Computed values

YRu3AlSn [P-6m2] by PET-OMat-S (machine-learned potential) => average volume per atom 18 Å3/atom
CuAgTlAlS4 [I-4] by PET-OMat-S (machine-learned potential) => average volume per atom 22 Å3/atom
PdNiInBi [P4mm] by DFT-PBEsol => average volume per atom 19 Å3/atom
Nb15Cr [Cmmm] by GFN1-xTB (tight binding) => average volume per atom 18 Å3/atom
Y3Tl [Pm-3m], -0.75% biaxial strain in the (111) plane by TPSS => average volume per atom 28 Å3/atom
La2RhPt3Sn4 [P-4m2], at 6 GPa by DFT-r2SCAN => average volume per atom 22 Å3/atom
C14H14Cl2N2O4Pt [C2/c], at 6 GPa by PET-OMat-S+D3(BJ) (machine-learned potential) => average volume per atom 9 Å3/atom; vs measured: C14H14Cl2N2O4Pt (C2/c) at ambient pressure: volume = 10.99 Å³/atom (150 K, diffraction)
CaRhC [P42/mmc] by DFT-r2SCAN => average volume per atom 17 Å3/atom
FrAg2CuS2 [C2/m] by DFT-PBEsol => average volume per atom 30 Å3/atom
Ba2MgUO6 [Fm-3m], +1% biaxial strain in the (111) plane by DFT-r2SCAN => average volume per atom 15 Å3/atom
CrTi2ZrN4 [R3m] by DFT-PBEsol => average volume per atom 10 Å3/atom
FeCo2 [Cmmm] by DFT-PBEsol (remark: not the ground state) => average volume per atom 10 Å3/atom
V3Rh3Co2 [Immm], at 4 GPa by PET-OMat-S (machine-learned potential) => average volume per atom 13 Å3/atom
Mg7MnO8 [P4/mmm] by DFT-r2SCAN => average volume per atom 9 Å3/atom
Ca4H6BrCl [C2/m], -3% uniaxial strain along [010] by DFT-HSE06 => average volume per atom 14 Å3/atom
Co5Ag3 [Pmm2] by DFT-PBEsol => average volume per atom 13 Å3/atom